Calculated properties

We ran DFT (PBE) on Pb$_{2}$ZrHfO$_{6}$ (#123) (remark: doubtful) and found that its mean electron mass is 0.27 m_e.

We ran DFT (PBEsol) on ordered Si$_{0.5}$Ge$_{0.5}$ (#8) (remark: without LO-TO splitting) and found that its top optical phonon is 476 cm-1. As measured, Si0.5Ge0.5 (diamond-type random alloy, Fd-3m) has a highest zone-centre phonon of 490 cm⁻¹ (film, 300 K, Raman scattering).

When Ga$_{2}$GeSiO$_{7}$ (#8) (using the In$_{2}$GeSiO$_{7}$ cell parameters) is calculated with PBE+D3(BJ), the theoretical band gap is 1.10 eV.

When CdMnTe2 (Cm) (+0.75% uniaxial strain along [010]) is calculated with PW91, the largest spin moment on one atom is 4.089 μB.

When B20 CoSi is calculated with DFT (PBEsol), the lattice constant a is 4.399 Å, the density is 6.791 g/cm³, the mean distance to the nearest neighbour is 2.305 Å, the shortest distance from Si to its first shell of neighbours is 2.305 Å and the longest distance from Si to its first shell of neighbours is 2.722 Å. When CoSi (P213) is measured, a = 4.444 Å (B20) and the density is 6.56 g/cm³ (300 K).

When In$_{2}$Ge$_{2}$O$_{7}$ (#227) (at p = 1.5 GPa) is calculated with revPBE+D3(BJ), the volume is 10.8 Å³/atom. Experiment gives In2Ge2O7 (C2/m) at ambient pressure a volume of 12.73 Å³/atom (300 K, diffraction).

When In$_{3}$Al$_{3}$As$_{3}$Bi$_{2}$Sb (#8) is calculated with MACE-MPA-0 (machine-learned potential), the shear modulus (Hill average) is 13.25 GPa, the Young's modulus (Hill average) is 35.92 GPa, the Poisson's ratio (Hill average) is 0.355, the longitudinal speed of sound in a polycrystal is 3.296 km/s, the transverse speed of sound in a polycrystal is 1.562 km/s and the elastic Debye temperature is 167.8 K.

We ran DFT (PBE) on a nanosheet of CoSb$_{2}$Te$_{4}$ (ε$_{biax}$ = +1.5% in plane) and found that its mean distance to the nearest neighbour is 2.865 Å, its height between the outermost atoms is 10.30 Å, its shortest distance from Sb to its first shell of neighbours is 2.977 Å and its longest distance from Sb to its first shell of neighbours is 3.234 Å.

We ran CHGNet 0.3.0 (machine-learned potential) on TiVCN (#123) (+2% axial strain in the [001] direction) and found that its volume is 9.5 Å³/atom.

When MoAg (P4/mmm) is calculated with DFT (PBEsol), the density of states within about 0.2 eV of the Fermi level is 0.685 states/eV per atom, the mean Fermi velocity is 5.895 10⁵ m/s, the elastic constant C11 is 413.7 GPa, the elastic constant C12 is 97.11 GPa, the elastic constant C13 is 135.9 GPa and the elastic constant C33 is 261.1 GPa.

We ran DFT (PBE) on YCo4Ni (P-6m2) and found that its net moment is 0.98 μB/atom.

We ran DFT (PBEsol) on InScZnO$_{4}$ (#160) (+3% axial strain in the [1$\bar{1}$00] direction) and found that its lattice constant a is 3.463 Å, its lattice constant c is 26.27 Å, its density is 5.402 g/cm³, its mean distance to the nearest neighbour is 2.031 Å, its shortest distance from Zn to its first shell of neighbours is 1.970 Å and its longest distance from Zn to its first shell of neighbours is 2.052 Å.